crystal & space group & theory & volume per atom [Å^3/atom] & expt. \\
\hline
LaFe2O6 & P-31m & r²SCAN & 12 & - \\
9R hexagonal perovskite CsCoF3 & - & r²SCAN & 17 & volume 16.69 Å³/atom (diffraction) \\
CmNiSnH2 & P6_3/mmc & r²SCAN & 14 & - \\
wurtzite LiF & P6_3mc & r²SCAN & 10 & LiF (Fm-3m): volume 8.17 Å³/atom (diffraction) \\
Ba2YMn3O8 & P4/mmm & r²SCAN & 13 & - \\
Be3Co2S5 & I-4m2 & r²SCAN & 16 & - \\
YMnAsO & P4/nmm & r2SCAN+rVV10 & 17 & - \\
α-MnAs & P63/mmc & r²SCAN & 17 & MnAs (Pnma): volume 16.73 Å³/atom (diffraction) \\
Li3Co5Fe2Se10 & P-4m2 & r²SCAN & 22 & - \\
CsMnCl3 & Pm-3m & r2SCAN+U+rVV10 & 26 & CsMnCl3 (R3m): volume 28.11 Å³/atom (diffraction) \\
Mn2CoAl & Fm-3m & r²SCAN & 13 & - \\